Computed values

[MACE-MPA-0 (machine-learned potential)] GeSi2C2Sn (No. 119), neutral Ge vacancy (V_{Ge}), 54-site supercell, all Δμ = 0 relative to the elemental phases (remark: doubtful: it relaxed to a cell whose proportions differ from the given one's by over 8%): formation enthalpy = -0.10 eV
[PBE+D3(BJ)] InGaS2 (No. 160): calculated minimum direct band gap = 0.935 eV
[DFT-r2SCAN] B1 LiCl(110), d_slab = 14.3 Å: E_vac − E_VBM = 7.04 eV
[revPBE] Mo(110), d_slab = 17.9 Å: average DOS within approximately ±0.2 eV of the Fermi level = 0.779 states/eV per atom
[DFT-PBE] cubic perovskite RbMgF3 (Pm-3m), neutral Rb vacancy, 35-atom cell: M_tot per cell = 1 Bohr magnetons, maximum atom-resolved spin moment = 0.055 Bohr magnetons
[DFT-PBEsol] TiMoC2 (R-3m): average DOS within approximately ±0.2 eV of the Fermi level = 0.330 states/eV per atom, ⟨v_F⟩ = 5.298 10⁵ m/s
[DFT (LDA)] YScInN3(110) (No. 107), d_slab = 7.0 Å: CBM depth below vacuum = 3.20 eV
[SevenNet-0 (machine-learned potential)] stishovite (SiO2) (P42/mnm), (100) surface, 6.3 Å film: surface energy γ = 1.07 J/m²; vs measured: SiO2 (phase not stated): mean surface energy = 0.3 J/m²
[optB88-vdW] NbP(100) (No. 109), d_slab = 10.0 Å (remark: doubtful: it includes the strain energy of another functional's geometry): surface energy γ = 2.80 J/m²
[MACE-MPA-0 (machine-learned potential)] Tl3NbS2Se2 (No. 42) (remark: doubtful: it relaxed to a cell whose proportions differ from the given one's by over 8%): mean atomic volume = 30.1 A^3/atom
[revPBE] Ba2CuHgS4 (No. 123), P-for-S substitution (P_{S}) (5-fold site), substitution level 1/16 (remark: doubtful): average DOS within approximately ±0.4 eV of the Fermi level = 0.223 states/eV per atom
[r²SCAN+D3(BJ)-ATM] CdMgCl4 (No. 12): calculated minimum direct band gap = 4.848 eV
[DFT-PBE] Mo3Al (Immm), (010) surface, 4.4 Å film: average DOS within approximately ±0.2 eV of the Fermi level = 1.155 states/eV per atom
[SCAN] VPd3Ni2Si3 (No. 38): average DOS within approximately ±0.4 eV of the Fermi level = 0.501 states/eV per atom, spin polarization near the Fermi level = -11.08 %, maximum atom-resolved spin moment = 1.806 Bohr magnetons
[DFT-PBE] NiAs-type AlAs (P63/mmc), (11-20) surface, 7.5 Å film: workfunction = 5.43 eV
[PET-MAD-S 1.6 (machine-learned potential)] chalcopyrite AgGaSe2: mean atomic volume = 24.9 A^3/atom; vs measured: volume = 24.26 Å³/atom (diffraction)